{"compound": "Zr2S", "space_group": "P63/mmc", "method": "r²SCAN", "ΔE_f [eV/atom]": -1.25}
{"compound": "SrTa4O11", "space_group": "P6322", "method": "r²SCAN", "volume per atom [Å³/atom]": 13.2, "lab value": "volume 13.05 Å³/atom (295 K, diffraction)"}
{"compound": "Ni2Co7", "space_group": "Immm", "system": "+2% (100) biaxial strain", "method": "GGA-PBEsol", "unit-cell parameter a [angstrom]": 2.417, "unit-cell parameter b [angstrom]": 3.541, "c [angstrom]": 22.50, "density [g/cm^3]": 9.137, "average nearest-neighbor distance [angstrom]": 2.417, "minimum first-shell distance around Co [angstrom]": 2.417}
{"compound": "U2TlSe6", "space_group": "Immm", "system": "+3.6% biaxial strain in the (001) plane, other dimensions held", "method": "HSE", "remark": "doubtful: the cells may be in different spin or electronic states, so their differences needn't come from the stated change", "net magnetization [μ_B/atom]": 0.40}
{"compound": "BaGaO3", "space_group": "Pm-3m", "method": "r²SCAN", "average nearest-neighbor distance [angstrom]": 2.169, "unit-cell parameter a [angstrom]": 4.005, "average distance from the Ga site to its 6 nearest neighbors [angstrom]": 2.003}
{"compound": "Mn2CoNi9", "space_group": "P4/mmm", "method": "r²SCAN", "ΔE_f [eV/atom]": -0.14}
{"compound": "ScRu2Co", "space_group": "P4/mmm", "method": "DFT-LDA", "ΔE_f [eV/atom]": -0.05}
{"compound": "Au2Pt7", "space_group": "P-31m", "method": "MACE-MPA-0 (machine-learned potential)", "ΔE_f [eV/atom]": 0.04}
{"compound": "Cu6In2SnSb", "space_group": "Pmm2", "method": "optB86b-vdW", "near-Fermi-level density of states (DOS, window half-width ≈ 0.2 eV) [states/eV per atom]": 0.315}
{"compound": "TiSn2Pt2Se10", "space_group": "P3m1", "system": "+2.4% uniaxial strain along [1-100]", "method": "r2SCAN+rVV10", "volume per atom [Å³/atom]": 23.6}
{"compound": "TaRh2Al5", "space_group": "Cm", "method": "r²SCAN", "volume per atom [Å³/atom]": 14.9}
{"compound": "Cd7HgSeTe7", "space_group": "R3m", "method": "r²SCAN", "volume per atom [Å³/atom]": 34.5}
{"compound": "L12 AgCu3", "method": "HSE12s", "B_0 [GPa]": 104}
{"compound": "Ir3Co4Rh", "space_group": "P4mm", "method": "GGA-PBEsol", "net magnetization [μ_B/atom]": 0.71}
{"compound": "InAg6Al", "space_group": "P4/mmm", "method": "GGA-PBEsol", "volume per atom [Å³/atom]": 17.0}
{"compound": "ScAl2N3", "space_group": "Amm2", "method": "GGA-PBEsol", "electron effective mass m* [m0]": 0.62}
{"compound": "W2Mo2Se3Te5", "space_group": "P3m1", "method": "r2SCAN+rVV10", "remark": "doubtful: two programs disagree under rev-vdW-DF2", "reciprocal of the direction-averaged inverse hole effective mass [m0]": 1.773}
{"compound": "C14H20CuF12N2O2", "space_group": "P2/c", "method": "DFT-LDA", "largest atomic spin magnetic moment [Bohr magnetons]": 0.504}
{"compound": "Co2Ga2Ge", "space_group": "P-3m1", "system": "+2% (0001) biaxial strain", "method": "PBEsol+DMFT", "calculated energy gap [eV]": 0.00}
{"compound": "CaAu5Si2", "space_group": "Immm", "method": "GGA-PBEsol", "volume per atom [Å³/atom]": 18.6}
{"compound": "BaCr2GaO8", "space_group": "P-3", "system": "non-spin-polarized", "method": "TM", "remark": "doubtful: it includes the strain energy of another functional's geometry", "E − E(FM start) [meV per Cr atom]": 57.09}
{"compound": "Co2Cu", "space_group": "I4/mcm", "method": "HSE", "near-Fermi-level density of states (DOS, window half-width ≈ 0.2 eV) [states/eV per atom]": 0.262, "degree of spin polarisation around E_F [%]": -4.07, "largest atomic spin magnetic moment [Bohr magnetons]": 2.172}
{"compound": "ZrSe3 (zirconium triselenide)", "space_group": "Cmcm", "system": "using the TiSe3 cell parameters", "method": "mBEEF", "near-Fermi-level density of states (DOS, window half-width ≈ 0.2 eV) [states/eV per atom]": 0.120}
{"compound": "LuBiO2", "space_group": "R-3m", "method": "SevenNet-l3i5 (machine-learned potential)", "lowest zone-center optical phonon frequency (negative if imaginary) [cm^-1]": 42.03}